cubic CsPbCl3 by AM05 => unit cell dimension a 5.679 angstrom [observed: a = 5.605 Å (diffraction)]
LaOBr (P4/nmm), on the r2SCAN structure by an optimally tuned hybrid with spin-orbit coupling => theoretical VBM–CBM gap 6.47 eV [observed: band gap 5.35 eV (powder, diffuse reflectance)]
AlB2-type VB2 (P6/mmm, No. 191) by r²SCAN => atomic volume 7.8 A^3/atom [observed: volume 7.82 Å³/atom (diffraction)]
CdCl2-type NiCl2 (R-3m) by BLYP (remark: it relaxed far from the starting structure) => atomic volume 37.8 A^3/atom [observed: volume 20.31 Å³/atom (diffraction)]
HgSb4S8 (C2/c) by LDA => formation energy from the elements -0.28 eV atom⁻¹
In4Te3 (Pnnm), on the r2SCAN+rVV10 structure by r2SCAN0 => theoretical min. direct gap 1.18 eV [observed: band gap 0.46 eV]
alpha-ZrSi by PBE => atomic volume 17.8 A^3/atom [observed: volume 17.41 Å³/atom (diffraction)]
antifluorite K2O (Fm-3m, No. 225) by r2SCANh => theoretical VBM–CBM gap 2.98 eV
rhombohedral Sc3CrO6 (R-3, No. 148) by LDA => atomic volume 10.8 A^3/atom
cubic ScF3 by r2SCANh => unit cell dimension a 4.024 angstrom [observed: a = 4.016 Å (single crystal, 300 K, synchrotron X-ray diffraction)]
BaMn2As2 (I4/mmm) by vdW-DF2 => longitudinal sound speed 3.69 km/s, transverse sound velocity vt 2.04 km/s, Debye temperature 230 K [observed: Debye temperature 246 K (tetragonal ThCr2Si2-type, calorimetric, low-temperature heat capacity)]
monoclinic Ba2CuTeO6 (C2/m, No. 12) by BLYP (remark: it relaxed far from the starting structure; the highest of several in any direction) => long-wavelength LO phonon frequency ωLO 621 cm⁻¹
3C-SiC by HSEsol => highest Γ phonon frequency (with NAC) 1003 cm⁻¹, long-wavelength LO phonon frequency ωLO 1003 cm⁻¹ [observed: zone-centre LO phonon 971 cm⁻¹ (3C, single crystal, 298 K, Raman)]
tetragonal NaBH4 (P4_2/nmc, No. 137) by vdW-DF2 => shear modulus (isotropic average) 10.1 GPa, Young's modulus of a randomly oriented polycrystal 26.2 GPa, isotropic Poisson's ratio 0.293
trirutile MgTa2O6 by PBE0 => atomic volume 11.4 A^3/atom [observed: volume 11.38 Å³/atom (diffraction)]
tetragonal Rb2Cu2TiS4 (P4_2/mcm, No. 132) by LDA => atomic volume 21.1 A^3/atom [observed: volume 22.95 Å³/atom (153 K, diffraction)]
Bi12SiO20 (I23), on the r2SCAN structure by PBE0 => theoretical min. direct gap 4.62 eV
Cs2AgInCl6 double perovskite (Fm-3m, No. 225) by r2SCAN+rVV10 => energy of cohesion 3.28 eV atom⁻¹
trigonal Mg3Sb2 by r2SCANh => theoretical VBM–CBM gap 0.95 eV [observed: band gap 0.8 eV]
orthorhombic Mg2Cu (Fddd, No. 70) by MACE-MPA-0 (a learned potential that was trained on PBE), at its own relaxed structure and not DFT's => atomic volume 18.3 A^3/atom [observed: volume 18.22 Å³/atom (diffraction)]
trigonal FeI2 (P-3m1, No. 164) by RPBE => theoretical VBM–CBM gap 0.30 eV
columbite-type MgNb2O6, r2SCAN-D4 optimized structure by r²SCAN => high-frequency dielectric constant 4.57
orthorhombic CsBi3Se5 (Pnma, No. 62) by r2SCAN+D4 => formation energy from the elements -0.67 eV atom⁻¹
L12 ScAl3 (Pm-3m) by r2SCAN+D3 => C33 205 GPa, C44 86.6 GPa, C66 86.6 GPa